Simulation summary

Calculations on cotunnite (lead(II) chloride) (space group Pnma, #62) (lattice parameters and atomic positions from r2SCAN+rVV10) with LC-ωPBE yield a calculated band gap of 9.65 eV. Experiment gives it a band gap of 4.86 eV (probably a direct gap, at an unstated temperature, from optical spectra, on microcrystals embedded in NaCl).
Calculations on UO2 (space group Fm-3m) with r²SCAN+D4 yield a bulk modulus of 203 GPa. Experiment gives it a bulk modulus of 208.9 GPa (fluorite, 296 K, adiabatic, from single-crystal constants, ultrasonic pulse).
With r²SCAN0, we obtain for NaV2O4 (space group C2/c) a spin moment of V of 1.17 μB.
Calculations on tetragonal thallium indium ditelluride (space group I4/mcm, #140) with BLYP yield a calculated least direct gap of 1.01 eV.